DFT results

ordered Si<sub>0.5</sub>Sn<sub>0.5</sub> (No. 115) was studied in r2SCAN (remark: doubtful), where its c-axis phonon thermal conductivity κ<sub>ph</sub> at T = 300 K equals 11.28 W/(m·K).
Within r2SCAN, ordered In<sub>0.2</sub>Ga<sub>0.2</sub>Al<sub>0.6</sub>N (No. 160) (remark: doubtful) is found to have a c-axis phonon thermal conductivity κ<sub>ph</sub> at T = 300 K of 27.29 W/(m·K).
ZnF2 (R-3m) was studied in rev-vdW-DF2 (remark: doubtful), where its c-axis phonon thermal conductivity κ<sub>ph</sub> at T = 300 K equals 1.789 W/(m·K).
Cd<sub>3</sub>Mg<sub>3</sub>S<sub>2</sub>Se<sub>4</sub> (No. 156) was studied in r2SCAN (remark: doubtful), where its c-axis phonon thermal conductivity κ<sub>ph</sub> at T = 300 K equals 4.615 W/(m·K).
GeSi<sub>5</sub> (No. 119) (at a pressure of 2 GPa) was studied in r2SCAN (remark: doubtful: two programs disagree under PBEsol), where its c-axis phonon thermal conductivity κ<sub>ph</sub> at T = 300 K equals 59.59 W/(m·K).
When MoTe2 (P63/mmc) is measured, the thermal conductivity is 2.5 W/(m K) (single crystal, along c, 300 K, TDTR). 2H-MoTe<sub>2</sub> was studied in rVV10 (remark: doubtful), where its c-axis phonon thermal conductivity κ<sub>ph</sub> at T = 300 K equals 2.312 W/(m·K).
LaYO<sub>2</sub>Te (No. 107) was studied in r2SCAN (remark: doubtful), where its c-axis phonon thermal conductivity κ<sub>ph</sub> at T = 300 K equals 3.051 W/(m·K).
In<sub>3</sub>Al<sub>2</sub>P<sub>4</sub>Bi (No. 160) was studied in PBEsol (remark: doubtful), where its c-axis phonon thermal conductivity κ<sub>ph</sub> at T = 300 K equals 7.571 W/(m·K).